Computed values

Within WC, Sn3CuZn3SiP8 (C2) is found to have a density of states N(E) averaged over approximately E_F ± 0.4 eV of 0.233 states/eV per atom.

The Zr_Sr defect in Zn4SrSi3 (P4/mmm) (substitution level 1/4) was studied in r²SCAN-L (remark: doubtful: it includes the strain energy of another functional's geometry), where its substitution energy equals 2.28 eV.

GaCrV5Ta (Pmm2) was studied in PBEsol, where its longitudinal sound velocity v_l (polycrystalline) equals 5.998 km/s, its polycrystalline shear wave velocity equals 3.084 km/s and its Θ_D (elastic) equals 432.0 K.

a (11-20)-oriented Pt2LaSrAs2 surface (P-3m1) (4.3-Å-thick slab) was studied in r²SCAN+SOC, where its density of states N(E) averaged over approximately E_F ± 0.2 eV equals 0.307 states/eV per atom.

Within r²SCAN, Al5Ga2InAs8 (Cm) is found to have a calculated largest E_g near the Fermi energy of 1.405 eV and a calculated ε(lowest unoccupied) − ε(highest occupied) of 1.405 eV.

A15 Mo3Ge (Pm-3n) was studied in r²SCAN, where its density of states N(E) averaged over approximately E_F ± 0.4 eV equals 0.482 states/eV per atom.

Within HSE06, the In_Lu defect in M-type lutetium orthotantalate (C2/c) (substitution level 1/4) is found to have a calculated largest E_g near the Fermi energy of 5.071 eV and a calculated ε(lowest unoccupied) − ε(highest occupied) of 5.071 eV.

Within r²SCAN+rVV10, the Ta_V defect in distrontium divanadate (Sr2V2O7) (C2/m) (substitution level 1/6) is found to have a calculated largest E_g near the Fermi energy of 3.764 eV and a calculated ε(lowest unoccupied) − ε(highest occupied) of 3.764 eV. In experiments on undoped Sr2V2O7 (P-1), the band gap is 2.97 eV (powder, UV-visible absorption edge).

Ga substituting for Co (site 1 of 2) in Sc4FeCo3 (I4/mmm) (1 in 12) was studied in r²SCAN+rVV10, where its density of states N(E) averaged over approximately E_F ± 0.4 eV equals 0.486 states/eV per atom.

The neutral V_In defect in InCo4Mn (F-43m) (24 atoms per supercell) was studied in vdW-DF-cx (remark: doubtful), where its net μ_spin per cell equals 38.58 Bohr magnetons.

Within LDA, a (10-10)-oriented Ir3ZrY2 surface (P63/mmc) (4.9-Å-thick slab) is found to have a calculated band gap of 0.00 eV.

Within PBEsol, a (100)-oriented AlPt2MgBa surface (I-4m2) (4.3-Å-thick slab) (remark: doubtful) is found to have a density of states N(E) averaged over approximately E_F ± 0.2 eV of 0.554 states/eV per atom.

Within r²SCAN, the Pb_Ga defect in Ga2Cu2SeTe3 (C2) (substitution level 1/8) is found to have a calculated ε(lowest unoccupied) − ε(highest occupied) of 0.000 eV.

The (100) surface of Hf4MoGe3 (I4/mcm) (10.4 Å film) was studied in HSE06, where its density of states N(E) averaged over approximately E_F ± 0.2 eV equals 0.703 states/eV per atom.

Within r²SCAN+D4, the neutral Cd_Te defect (site 3 of 6) in Zn3Cd2MgTe6 (Pmm2) (24-atom supercell, elemental reference states) is found to have a defect formation enthalpy ΔH_f of 3.61 eV.

Within PBEsol+DMFT, RuFeP2 (C2) is found to have a calculated band gap of 0.00 eV.

Within LDA, the Ta_Nb defect in scandium orthoniobate (ScNbO4) (Pnc2) (substitution level 1/8) (remark: doubtful: it includes the strain energy of another functional's geometry) is found to have a substitution energy of -0.78 eV.

Within SevenNet-0 (machine-learned potential), SnIn6Au2 (P-3m1) is found to have a single-crystal elastic constant C44 of 4.74 GPa, a VRH Poisson's ratio of 0.438, a longitudinal sound velocity v_l (polycrystalline) of 2.382 km/s, a polycrystalline shear wave velocity of 0.790 km/s and a Θ_D (elastic) of 89.09 K.

sodium bisulfide (NaHS) (Pmc21) was studied in GW (G0W0 from HSE06), where its calculated band gap equals 5.98 eV.

Within TM, the neutral V_Pt defect (site 3 of 3) in Ga3InPt4Y2 (P-4m2) (30 atoms per supercell) is found to have a density of states N(E) averaged over approximately E_F ± 0.4 eV of 0.498 states/eV per atom.

Within MACE-MPA-0 (machine-learned potential), the neutral V_Ti defect (11-fold site) in AlTi2 (P63/mmc) (in the aluminum-rich limit, using a cell of 36 atoms) is found to have a defect formation enthalpy ΔH_f of 1.15 eV.

Within LDA, the Cd_In defect (site 2 of 2) in epsilon-indium(II) selenide (substitution level 1/16) (remark: doubtful) is found to have a net μ_spin per cell of 0.419 Bohr magnetons and a largest local spin magnetic moment μ_spin of 0.022 Bohr magnetons.

Ti substituting for Mg in Mg2GeO4 (I41/amd) (1 in 8) was studied in PBEsol+SOC (remark: doubtful: the moment doesn't fit the electron count, so bands are partly filled on this k-mesh), where its net μ_spin per cell equals 1.208 Bohr magnetons, its largest local spin magnetic moment μ_spin equals 1.007 Bohr magnetons and its max. abs. orbital moment on a single atom equals 0.027 Bohr magnetons.

a (110)-oriented AuPdV surface (I4mm) (3.9-Å-thick slab) was studied in HSEsol (remark: doubtful), where its WF equals 4.60 eV.